Simulation summary

TiSiO4 (space group I-4m2), +2.4% uniaxial strain along [110] | r²SCAN | volume per atom: 10.1 A^3/atom
AuO2Sc (space group P63/mmc) | GGA-PBEsol | volume per atom: 13.6 A^3/atom
In2Ni3Pd (space group P-6m2) | MACE-MPA-0 (machine-learned potential) | volume per atom: 16.7 A^3/atom
wurtzite boron phosphide | GFN1-xTB (tight binding) | volume per atom: 12.0 A^3/atom [lab value: BP (F-43m): volume = 11.68 Å³/atom (diffraction)]
CrW3 (space group Fm-3m) | GGA-PBEsol | volume per atom: 14.7 A^3/atom
CuSn3 (space group P4/mmm) | GGA-PBE | volume per atom: 23.4 A^3/atom
zinc-blende gallium antimonide (space group F-43m), (001)-plane biaxial strain: -2% | GGA-PBE | volume per atom: 29.6 A^3/atom
AgAl (space group P4/nmm) | PET-OMAD-S (machine-learned potential) | volume per atom: 16.2 A^3/atom [lab value: AgAl (R-3m): volume = 17.18 Å³/atom (diffraction)]
rhombohedral antimony (space group R-3m), -1% strain applied along the [1-100] axis | GGA-PBEsol | volume per atom: 29.7 A^3/atom [lab value: unstrained Sb (R-3m): volume = 30.20 Å³/atom (diffraction)]
LuAu2 (space group Fd-3m) | GGA-PBEsol | volume per atom: 19.8 A^3/atom
Ca2Si (space group Fm-3m) | GGA-PBE | volume per atom: 30.7 A^3/atom
purple plague (AuAl2) | PBE+D3(BJ) | volume per atom: 17.9 A^3/atom [lab value: volume = 18.00 Å³/atom (diffraction)]
Heusler Cu2InZr | GGA-PBEsol | volume per atom: 16.0 A^3/atom [lab value: volume = 16.15 Å³/atom (diffraction)]
C2SiTi (space group P-4m2), (110)-plane biaxial strain: -1% | BLYP | volume per atom: 12.1 A^3/atom
AlRu2Si (space group P4/mmm), m/n superlattice, m = 1, n = 1 | GGA-PBE | volume per atom: 13.1 A^3/atom
BaCO3 (barium carbonate) (space group R3m) | PBE+D3(BJ) | volume per atom: 15.2 A^3/atom [lab value: BaCO3 (Pnma): volume = 15.23 Å³/atom (diffraction)]
Zr3TiC4 (space group Pm-3m) | GGA-PBEsol | volume per atom: 12.1 A^3/atom
GaB2N2P (space group I-4m2) | GGA-PBEsol | volume per atom: 9.5 A^3/atom
halite (sodium chloride), at a pressure of 4 GPa | GGA-PBEsol | volume per atom: 19.5 A^3/atom [lab value: NaCl (Fm-3m) at ambient pressure: volume = 22.43 Å³/atom (diffraction)]
AsB2Sb (space group P-4m2), (001)-plane biaxial strain: -0.75% | PET-OMAD-S+D3(BJ) (machine-learned potential) | volume per atom: 15.1 A^3/atom
PbBr2 (space group Fm-3m) | GGA-PBEsol | volume per atom: 32.0 A^3/atom [lab value: PbBr2 (Pnma): volume = 30.34 Å³/atom (diffraction)]
Na2HgO2 (space group I4/mmm) | r²SCAN | volume per atom: 15.2 A^3/atom [lab value: volume = 15.58 Å³/atom (diffraction)]
ordered K0.25Na0.75F (space group Pm-3m) | PET-MAD-S 1.6 (machine-learned potential) | volume per atom: 14.4 A^3/atom
Cu (space group Fm-3m), at 3 GPa | MEAM (force field) | volume per atom: 11.6 A^3/atom [lab value: Cu (Fm-3m) at ambient pressure: volume = 11.81 Å³/atom (diffraction)]